When CrNbO<sub>4</sub> (No. 60) is calculated with HSE06, the calculated band gap is 3.52 eV. Measurements on CrNbO4 (alloy, P42/mnm) find a band gap of 2.39 eV (UV-vis diffuse reflectance).
We ran HSE06 on CaMnOS (Pnma) and found that its calculated least direct gap is 3.72 eV.
We ran r²SCAN + spin-orbit coupling on In<sub>4</sub>SnS<sub>4</sub> (No. 205) and found that its r2SCAN gap with the coupling is 1.76 eV.
When Hf<sub>6</sub>InSn (No. 123) is calculated with r2SCAN, the interband ε2 (3 eV) is 14 and the interband ε2 (5 eV) is 8.6.
We ran r2SCAN on CoNi<sub>2</sub>Cu<sub>2</sub> (No. 164) and found that its states at the Fermi level is 0.75 per eV per atom.
We ran r²SCAN+rVV10 on C12H24INaO6 (R-3) and found that its energy above hull is 199 meV/atom, its cohesive energy is 4.22 eV/atom, its density is 1.72 g/cm³ and its formation energy with spin-orbit coupling is -0.393 eV/atom.
When CsKAsP2 (Fmmm) is calculated with r²SCAN+rVV10, the nearest neighbours (P–P) is 2.14 Å, the nearest neighbours (As–P) is 2.28 Å, the nearest neighbours (K–P) is 3.32 Å and the nearest neighbours (Cs–P) is 3.62 Å.
When GdCuSi2 (Cmcm) is calculated with r2SCAN, the nearest neighbours (Si–Si) is 2.33 Å, the nearest neighbours (Cu–Si) is 2.37 Å and the nearest neighbours (Gd–Si) is 3.06 Å.
When HfTiSi2O8 (I-4m2) is calculated with r2SCAN, the electron mass (in the ab plane) is 3.8 m_e and the electron mass (along c) is 13 m_e.
We ran r2SCAN on CaNiPt (No. 74) and found that its interband ε2 (0.5 eV) is 57, its interband ε2 (0.75 eV) is 39, its interband ε2 (1 eV) is 45, its interband ε2 (1.25 eV) is 38, its interband ε2 (1.5 eV) is 21 and its interband ε2 (2 eV) is 16.
When Ti<sub>3</sub>VPt<sub>12</sub> (No. 123) is calculated with r2SCAN, the mean Bader charge (Ti) is 1.70 e, the mean Bader charge (V) is 1.40 e and the mean Bader charge (Pt) is -0.54 e.
When Cs<sub>2</sub>PuTa<sub>3</sub>O<sub>12</sub> (No. 166) is calculated with HSE06, the calculated least direct gap is 2.49 eV.
We ran r²SCAN shifted to the HSE06 gap on K<sub>5</sub>BrO<sub>6</sub> (No. 12) and found that its refractive index at long wavelengths is 1.72, its electronic permittivity is 2.94, its refractive index at 589 nm is 1.76, its birefringence at long wavelengths is 0.020, its birefringence at 589 nm is 0.025 and its onset of direct absorption at 1 per μm is 3.24 eV.
We ran r²SCAN+U on RbIn2MoF8 (C2/m) and found that its energy of formation is -2.65 eV per atom.
We ran r²SCAN+rVV10 on KCuPuSe<sub>2</sub>S (No. 11) and found that its net moment is 0.00 μB per atom.
When BaNiSbH<sub>2</sub> (No. 194) is calculated with r2SCAN, the volume is 17.2 Å³ per atom.
When Tl<sub>2</sub>YP<sub>2</sub>S<sub>7</sub> (No. 15) is calculated with HSE06, the calculated least direct gap is 3.12 eV, the calculated band gap with spin-orbit coupling is 3.04 eV and the calculated least direct gap with spin-orbit coupling is 3.06 eV.
We ran r2SCAN on KTlBa<sub>2</sub>F<sub>8</sub> (No. 10) and found that its energy of formation is -3.26 eV per atom.
We ran r²SCAN+rVV10 shifted to the HSE06 gap on TeF6 (Pnma) and found that its onset of direct absorption at 1 per μm is 7.56 eV, its calculated onset above band gap is 0.40 eV, its onset of direct absorption at 10 per μm is 7.81 eV, its direct absorption at 589 nm is 0.00 per μm and its efficiency of an ideal solar cell 0.5 μm thick by direct absorption is 0.0 %.
We ran r²SCAN+U on Ag<sub>2</sub>CuFeF<sub>7</sub> (No. 15) and found that its gap slope with pressure is -25.4 meV/GPa, its calculated gap slope with log volume is 1.74 eV, its calculated least direct gap slope with log volume is 1.64 eV, its log moment slope with log volume is 0.01 and its hydrostatic bulk modulus is 68.6 GPa.
We ran r²SCAN+rVV10 on RbIn<sub>2</sub>SnBr<sub>5</sub> (No. 36) and found that its energy of formation is -0.97 eV per atom.
When Rb<sub>2</sub>Tl<sub>2</sub>PdO<sub>6</sub> (No. 12) is calculated with r2SCAN, the volume is 16.9 Å³ per atom.
When HfZr<sub>2</sub>Cu<sub>4</sub>Si<sub>4</sub> (No. 71) is calculated with r2SCAN, the mean Bader basin volume (Hf) is 14.6 Å³, the mean Bader basin volume (Zr) is 13.6 Å³, the mean Bader basin volume (Cu) is 13.0 Å³ and the mean Bader basin volume (Si) is 17.1 Å³.
When SrCa<sub>4</sub>Cu<sub>2</sub>N<sub>4</sub> (No. 130) is calculated with HSE06, the calculated least direct gap is 1.23 eV and the calculated band gap with spin-orbit coupling is 1.18 eV.